Simulation summary

strontia (space group #194) by r2SCAN meta-GGA -> bulk modulus B0 92 GPa; vs measured: SrO (Fm-3m): bulk modulus 88 GPa (ultrasonic pulse-echo)
Mo1 Ta2 W4 (space group #166) by r2SCAN meta-GGA -> bulk modulus B0 279 GPa
Nd1 Ni4 Si1 (space group #65) by r2SCAN meta-GGA -> bulk modulus B0 159 GPa
CaWB3 (space group P21/m) by r2SCAN meta-GGA -> bulk modulus B0 190 GPa
Sc4Mg3Bi (space group C2/m) by r2SCAN meta-GGA -> bulk modulus B0 54 GPa
K1 Mn1 O8 Se2 (space group #2) by r2SCAN meta-GGA -> bulk modulus B0 32 GPa
PdCuAg4 (space group C2/m) by r2SCAN meta-GGA -> bulk modulus B0 122 GPa
Ca1 Cu2 Zn1 (space group #194) by r2SCAN meta-GGA -> bulk modulus B0 59 GPa
Ba1 Ge2 Ni1 Pd1 (space group #119) by r2SCAN meta-GGA -> bulk modulus B0 55 GPa
kalicinite (potassium hydrogen carbonate) by r2SCAN+rVV10 -> bulk modulus B0 30 GPa
strontium borophosphate (space group #152) by r2SCAN meta-GGA -> bulk modulus B0 98 GPa
La2Pd4Sn3Si (space group P-4m2) by r2SCAN meta-GGA -> bulk modulus B0 105 GPa
C8H4O6U (space group #15) by r2SCAN+rVV10 -> bulk modulus B0 29 GPa
α-SnSe (space group Pnma) by r2SCAN+rVV10 -> bulk modulus B0 30 GPa; vs measured: bulk modulus 39.8 GPa (GeS-type orthorhombic (Phase I), powder, 300 K, EOS fit to synchrotron XRD P-V data)
sodium tetrahydroborate (space group #62) by r2SCAN meta-GGA -> bulk modulus B0 22 GPa; vs measured: NaBH4 (Fm-3m): bulk modulus 15 GPa
Hg1 O2 Sr1 (space group #166) by r2SCAN meta-GGA -> bulk modulus B0 63 GPa
B2 Hf1 V1 (space group #38) by r2SCAN meta-GGA -> bulk modulus B0 219 GPa
NiPt4Zn3 (space group I4/mmm) by r2SCAN meta-GGA -> bulk modulus B0 205 GPa
Ca1 O12 P3 Ti1 W1 (space group #9) by r2SCAN+U -> bulk modulus B0 136 GPa
P2 Sb1 Sn1 (space group #166) by r2SCAN meta-GGA -> bulk modulus B0 80 GPa
Al2 Cr1 Pt9 (space group #123) by r2SCAN meta-GGA -> bulk modulus B0 243 GPa
As4 Pd4 Ti3 (space group #121) by r2SCAN meta-GGA -> bulk modulus B0 127 GPa
B1 H2 Mn1 O6 P1 (space group #154) by r2SCAN+U -> bulk modulus B0 89 GPa
C1 Ca2 F2 N2 (space group #164) by r2SCAN meta-GGA -> bulk modulus B0 81 GPa